compound & symmetry & system & theory & remark & result & experimental value \\
\hline
Pb2Ge2Se3Te3 & Cm & on the lattice of Pb2Si2Se3Te3 & rVV10 & - & density of states within about 0.2 eV of the Fermi level 0.523 states/eV per atom & - \\
CdZnSSe & P3m1 & +3.6% uniaxial strain along [0001] & GW (G0W0 from LDA) & - & theoretical band gap 0.95 eV & Cd0.5Zn0.5S0.5Se0.5 (wurtzite, P63mc): band gap 2.43 eV (film, 300 K, optical transmission) \\
Sb2GaP3 & Imm2 & - & PBEsol & without LO-TO splitting & highest zone-center phonon 311 cm-1 & - \\
ZnSnO2 & P4mm & - & vdW-DF & - & volume 19.2 Å³/atom & - \\
SiC & P-6m2 & - & GFN1-xTB (tight binding) & - & density of states within about 0.2 eV of the Fermi level 0.402 states/eV per atom; mean Fermi velocity 5.712 10⁵ m/s; energy relative to the R3m structure 1362 meV/atom & - \\
Ca3SnI8 & P3m1 & - & rev-vdW-DF2 & - & density 4.311 g/cm³; mean distance to the nearest neighbour 3.149 Å; lattice constant a 4.469 Å; lattice constant c 27.94 Å; mean distance from the Ca site to its 6 nearest neighbours 3.132 Å & - \\
Nb3VSe4Te4 & P3m1 & +2% (10-10) biaxial strain & PBEsol & - & density of states within about 0.4 eV of the Fermi level 0.730 states/eV per atom; spin polarisation near the Fermi level -3.52 %; largest spin moment on one atom 0.796 μB & - \\
SnPbSSe & - & atomically thin sheet & PBEsol & - & formation energy -0.41 eV/atom & - \\
K5Ag3 & P3m1 & - & r2SCAN+D4 & doubtful: it includes the strain energy of another functional's geometry & formation energy 0.19 eV/atom & - \\
GaNbO4 & Pmc21 & - & PBEsol & - & theoretical smallest direct gap 2.079 eV & - \\
GeSi5 & Imm2 & under an applied pressure of 4 GPa & HSE06@PBE & - & theoretical band gap 1.04 eV & - \\
In7P5As2 & R3m & +1.5% (0001) biaxial strain & SevenNet-0 (machine-learned potential) & - & energy relative to the unstrained cell 3.850 meV/atom; mean in-plane stress, positive in tension 1.410 GPa & - \\
PtCdPb & P-43m & - & SCAN & - & density of states within about 0.4 eV of the Fermi level 0.429 states/eV per atom & - \\
ordered Hf0.5Ti0.5O2 & I-4m2 & +2% (001) biaxial strain & PBEsol & without LO-TO splitting & highest zone-center phonon 635 cm-1 & - \\
ordered Ge0.5Si0.5O2 & P321 & -2.4% (0001) biaxial strain & r²SCAN & - & hole mass (harmonic mean over directions) 2.104 m_e; energy relative to the unstrained cell 5.171 meV/atom; mean in-plane stress, positive in tension -1.772 GPa & - \\
Sc3AlO6 & Cm & - & PBEsol & - & density 3.825 g/cm³; mean distance to the nearest neighbour 1.965 Å; lattice constant a 11.33 Å; lattice constant b 3.074 Å; lattice constant c 6.675 Å; β of the conventional cell 105.6 ° & - \\